Computed values

When HgIn<sub>2</sub>S<sub>4</sub> thiospinel is calculated with B3LYP, the computed band-gap energy is 1.35 eV. When it is measured, the band gap is 2.0 eV (spinel).

We ran HISS on Tl<sub>2</sub>Cu<sub>2</sub>SnS<sub>4</sub> (Ibam, orthorhombic) (r²SCAN-relaxed geometry) and found that its computed band-gap energy is 1.29 eV. Measurements on it find a band gap of 1.4 eV (powder).

When spinel ZnCr<sub>2</sub>S<sub>4</sub> is calculated with DFT-LDA, the computed band-gap energy is 0.11 eV.

When rock salt YN (r²SCAN-relaxed geometry) is calculated with r2SCAN0, the computed band-gap energy is 2.04 eV. Experimentally, it has a band gap of 1.5 eV.

We ran G0W0 from r2SCAN on Sr-åkermanite (Sr<sub>2</sub>MgSi<sub>2</sub>O<sub>7</sub>) (P-42<sub>1</sub>m, tetragonal) (r²SCAN-relaxed geometry) and found that its computed band-gap energy is 7.72 eV. When it is measured, the optical gap is 7.0 eV (roughly, between 10 K and room temperature, from the excitation spectra of Eu²⁺).

We ran HSE06+D3 on antifluorite Mg2Ge (Fm-3m) and found that its computed band-gap energy is 0.48 eV. Measurements on it find a band gap of 0.53 eV (300 K, indirect).

When GaP is calculated with DFT-LDA, the computed band-gap energy is 1.38 eV. As measured, it has a band gap of 2.26 eV (cubic, 300 K).

We ran HSE06+D3 on RbCuZrSe<sub>3</sub> (Cmcm, orthorhombic) and found that its computed band-gap energy is 0.94 eV. As measured, it has a band gap of 0.95 eV (diffuse reflectance).

We ran PBE0 on cubic Cs<sub>2</sub>KMnF<sub>6</sub> and found that its computed band-gap energy is 4.49 eV.

When α-AgGaO<sub>2</sub> (R-3m, rhombohedral) is calculated with vdW-DF-cx, the computed band-gap energy is 0.66 eV. In experiments on it, the band gap is 2.4 eV (α).

When livingstonite (HgSb<sub>4</sub>S<sub>8</sub>) is calculated with r2SCAN+D3, the computed band-gap energy is 1.33 eV. Experiment gives it a band gap of 1.6 eV (295 K, p-type).

When HT-CoLiO2 is calculated with B3LYP, the computed band-gap energy is 4.33 eV.